Calculated properties

At the r2SCAN+rVV10 level, cubic YbPd in #198 (remark: the magnetic order is undecided) shows a net spin moment of 0.00 μB per atom. According to r2SCAN+rVV10, CdZnP2S6 in C2 has an electron DOS mass of 0.366 mₑ, an effective electron mass m_n* in the direction of lowest mass of 0.251 mₑ, a largest principal value of the conduction-band effective mass tensor of 0.831 mₑ, a minimum vertical separation between the two lowest conduction bands near the CBM of 1.36 eV, a valence-band DOS effective mass of 2.215 mₑ and a smallest principal effective mass of holes of 0.679 mₑ. At the DFT-PBEsol level, trigonal YBeBr in #164 shows a logarithmic average phonon frequency ω_log of 19.4 meV, an intrinsic London penetration depth of 94 nm, a coherence length ξ of the defect-free superconductor of 69 nm, a superconducting gap variation over the Fermi surface of 20 % and a product λ⟨ω²⟩ of EPC constant and mean square phonon frequency of 647 meV². According to DFT-r2SCAN, LiDyTi2O6 in R3 has an ion-clamped dielectric constant of 5.22, a frequency of the softest optical mode at the Brillouin-zone center of 156 cm⁻¹, a max. Gamma-point phonon frequency (incl. LO/TO splitting) of 820 cm⁻¹ and an average frequency of the IR-active modes of 212 cm⁻¹. According to DFT-r2SCAN, monoclinic K2Zn(CO3)2 in #12 has a crystal density of 3.32 g/cm³, a decomposition energy (negative if stable) of 11 meV per atom and a cohesive energy E_c of 4.97 eV/atom. According to PBEsol, at 300 K with vibrations, Mg2Ir5B2As in P4/mbm has an atomic volume at 300 K with phonon contributions (PBEsol) of 13.08 Å³ per atom. According to DFT-r2SCAN, cubic RbTlZrCl6 in #216 has a computed VBM–CBM gap of 3.94 eV. According to DFT-r2SCAN, cubic CaAuBi has a volume per atom of 27.5 Å³ per atom. As measured, it has a volume of 26.80 Å³/atom (diffraction). According to AMSET without the carriers' screening of phonons (r2SCAN's bands fitted to HSE06's, with spin-orbit coupling), rhombohedral LiScTe2 in #166 (temperature: 600, bands: hse06, carriers: electrons, doping: 19) has an electron mobility at 600 K (AMSET) of 18 cm²/(V s), an electron drift mobility along the second-best axis at T = 600 K from AMSET of 21 cm²/(V s), a Fröhlich scattering fraction for electrons in the impurity-free crystal at 600 K of 98 %, a polar optical phonon scattering rate of electrons in the pure crystal at 600 K of 182.8 per ps, a μ_n from AMSET at 600 K and 10¹⁹ electrons/cm³ of 17 cm²/(V s) and an electrical conductivity at an electron concentration of 10¹⁹ cm⁻³ and 600 K (AMSET) of 27 S/cm. According to GW (G₀W₀@r2SCAN), orthorhombic Ac3GaO6 in #36 (start: r²SCAN) has a computed VBM–CBM gap of 5.36 eV. At the DFT-r2SCAN level, La2MgZrO6 in C2/m shows a net spin moment of 0.00 μB per atom. According to a symmetry test for polarity (on r2SCAN+rVV10's structure), orthorhombic NbI2Cl3 in #59 has an intrinsic coercive field of 0.0 MV/cm. At the r2SCAN+rVV10 level, cubic Ga4GeS4 in #205 shows a ΔH_f of -0.69 eV/atom. According to r2SCAN+rVV10, monoclinic Sr4ON2 in #12 has a volume per atom of 21.6 Å³ per atom. According to r2SCAN+rVV10, from the optical spectrum, tetragonal Li2SbBr4 in #139 has a free-carrier plasma energy of 4.25 eV. At the r2SCAN+D4 level, monoclinic Sc2Te2ICl in #11 shows a crystal density of 4.37 g/cm³.